crystal & space group & system & functional & theoretical band gap [eV] & experiment \\
\hline
BaCd2P2 & P-3m1 & (10-11) surface, 6.9 Å film & LAK & 1.7 & bulk BaCd2P2 (P-3m1): band gap 1.46 eV (powder, photoluminescence) \\